Simulation summary

We ran DFT-HSE06 on KGdPdO3 in C2/m and found that its calculated bandgap is 3.03 eV.
We ran DFT-r2SCAN on Er2CuSb4 in P-4m2 (remark: 4f levels left out) and found that its calculated bandgap is 0.00 eV.
We ran GW (G₀W₀@r²SCAN) on tetragonal zirconium oxide sulfide (start: r²SCAN) and found that its calculated bandgap is 1.85 eV.
We ran DFT-HSE06 on Ga4Cu3AgSe8 in P1 and found that its calculated bandgap is 1.37 eV.
When triclinic dimagnesium diborate is calculated with an optimally tuned hybrid, the calculated bandgap is 9.28 eV.
When Ba3SbN in Pnma is calculated with DFT-HSE06, the calculated bandgap is 0.59 eV.
We ran HSEsol on InHg2AgSe4 in Cm and found that its calculated bandgap is 0.14 eV.
We ran r²SCANh on Sr16TiGe15O48 in Fm-3m (no spin) and found that its calculated bandgap is 2.43 eV.
We ran r²SCANh on In8SnSi7O28 in Cm and found that its calculated bandgap is 4.22 eV.
We ran DFT-HSE06 on LaSF in P4/nmm and found that its calculated bandgap is 2.41 eV. As measured, it has a band gap of 2.8 eV (optical absorption edge).
We ran DFT-HSE06 on Sr3SbBO3 in P63/mmc and found that its calculated bandgap is 2.92 eV.
We ran DFT-HSE06 on V2Ca2BaO8 in R-3 and found that its calculated bandgap is 5.39 eV.
We ran DFT-HSE06 on Nb4Bi5NaO18 in Cm and found that its calculated bandgap is 3.88 eV. In the lab, Na0.5Bi2.5Nb2O9 (alloy, Aurivillius, Cmc21) shows an optical gap of 3.46 eV (ceramic, 298 K, Tauc-Lorentz gap, spectroscopic ellipsometry).
We ran G0W0 with spin-orbit coupling on ordered Mg0.25Cd0.25Zn0.5S in I-4 and found that its calculated bandgap is 3.70 eV.
When MgCa3Se4 in P4/mmm is calculated with DFT-HSE06, the calculated bandgap is 2.95 eV.
When ZnBa2TeO6 in Fm-3m is calculated with DFT-HSE06, the calculated bandgap is 2.76 eV. Experimentally, ZnBa2TeO6 (12-layer polytype, R-3m) has a band gap of 3.52 eV (powder, UV-visible absorption).
When Sn2Te2Se in Pnma is calculated with DFT-HSE06, the calculated bandgap is 0.14 eV.
We ran DFT-r2SCAN on rhombohedral lanthanum tungsten nitride and found that its calculated bandgap is 1.42 eV. In the lab, LaWN3 (R3c) shows a band gap of 1.2 eV (powder).
When AlBi15O24 in P1 is calculated with r²SCANh, the calculated bandgap is 3.28 eV.
We ran DFT-HSE06 on Ga2Si2O7 in C2/c and found that its calculated bandgap is 5.98 eV.
We ran r²SCANh on SnTi5Zn4O16 in P1 (no spin) and found that its calculated bandgap is 3.85 eV.
When GdCa2O3 in P-3m1 is calculated with r²SCAN+rVV10, the calculated bandgap is 0.00 eV.
We ran r²SCANh on ordered Hg0.75Zn0.25Se in I-42m and found that its calculated bandgap is 0.35 eV.
We ran DFT-r2SCAN on AlCsTe3 in P2_1/c and found that its calculated bandgap is 1.60 eV.
When La2AlCrO6 in P21/c is calculated with DFT-r2SCAN, the calculated bandgap is 2.51 eV.
We ran DFT-r2SCAN on In3Cu2Sr3 in C2/m and found that its calculated bandgap is 0.00 eV.
We ran DFT-HSE06 on ZrHf2N4 in I-42d and found that its calculated bandgap is 1.77 eV.
We ran DFT-HSE06 on AlMgLa3BaO8 in Amm2 and found that its calculated bandgap is 4.00 eV.
We ran r²SCAN+rVV10 on Al2AuTi in P4/mmm and found that its calculated bandgap is 0.00 eV.
When Hf4PrN6 in Cmcm is calculated with DFT-HSE06 (remark: 4f levels left out), the calculated bandgap is 0.00 eV.
When Ba2CaSeO6 in Fm-3m is calculated with DFT-HSE06, the calculated bandgap is 4.27 eV.
When Ga4Bi2S9 in P2_1/m is calculated with HSE06+D3, the calculated bandgap is 2.18 eV.